Calculated properties

Calculations on CrNbC in P4/nmm with r2SCAN yield a cell volume per atom of 12 A^3/atom.
With PBEsol, we obtain for a sheet of Hf3TiSSe7 (+4% biaxial strain in its plane) (remark: doubtful) a strain-induced change in total energy of 30.38 meV/atom.
With SevenNet-0 (machine-learned potential), we obtain for Ga2AsBi in P-4m2 (-2.25% biaxial strain in the (110) plane, other dimensions held) a minimum optical phonon frequency ω_min at the Γ point (imaginary modes negative) of 56.05 cm⁻¹.
Calculations on ordered Ga0.5Al0.5N in Pmn21 (+1.5% biaxial strain in the (100) plane) with PBEsol yield a cell volume per atom of 11 A^3/atom.
Calculations on GaFeMo in I4mm (+1.2% uniaxial strain along [001]) with r2SCAN (remark: doubtful) yield a N(E) within ~0.2 eV of E_F of 0.694 states/eV per atom and a ⟨v_F⟩ of 3.140 10⁵ m/s.
Calculations on Pb2Si in Imm2 (at 4 GPa) with PET-MAD-S 1.6 (machine-learned potential) yield a cell volume per atom of 31 A^3/atom.
In experiments on unstrained MoN (P63mc), the volume is 10.01 Å³/atom (diffraction). With PBEsol, we obtain for MoN in P63/mmc (+1% biaxial strain in the (0001) plane) a cell volume per atom of 10 A^3/atom.
Calculations on InGaS2 in R3m with PBE+D3(BJ) (remark: doubtful) yield an ε(0) of 10.
Experiment gives MnCuO2 (triclinic, magnetically ordered, P-1) at ambient pressure an ordered moment of 3.05 μB (powder, for Mn, earlier neutron diffraction). Calculations on MnCuO2 in P-1 (at 10 GPa) with LDA yield a highest spin magnetic moment among all atomic sites of 3.119 μB.
Calculations on NbBiTe4 in Imma (+1% biaxial strain in the (010) plane, other dimensions held) with r2SCAN yield a mean nearest-neighbor separation of 2.866 Å, a shortest Te nearest-neighbour distance of 2.811 Å and a first-shell Te bond distance (max.) of 3.434 Å.
As measured, FeOF (P42/mnm) has an ordered moment of 4.8 μB (for Fe, 4.2 K). Calculations on FeOF in Pmn21 with r2SCAN yield a highest spin magnetic moment among all atomic sites of 3.988 μB.
Calculations on Cd4Te3Se in P-43m (-0.5% biaxial strain in the (111) plane) with PBE yield a lattice constant a of 6.502 Å, a ρ_calc of 5.505 g/cm^3, a mean nearest-neighbor separation of 2.767 Å, a shortest Se nearest-neighbour distance of 2.719 Å, a first-shell Se bond distance (max.) of 2.723 Å and an out-of-plane strain ε_⊥ for the (111) orientation of 0.399 %.
With SCAN, we obtain for WTaO4 in Pmmm (remark: doubtful: it includes the strain energy of another functional's geometry) a heat of formation of -2.4 eV atom⁻¹.
With PBEsol, we obtain for YSc2N3 in I4/mmm (on the lattice of Sc2InN3) a B_0 of 237 GPa.
With SevenNet-l3i5+D3(BJ) (machine-learned potential), we obtain for layered perovskite potassium tetrafluoromanganate(II) (+1.5% uniaxial strain along [110]) a strain-induced change in total energy of 0.519 meV/atom and a longitudinal stress in uniaxial tension (+) or compression (−) of 0.657 GPa.
Calculations on ordered MoSe0.25Te1.75 in Pm with optB88-vdW yield an average electron effective mass of 0.88 mₑ.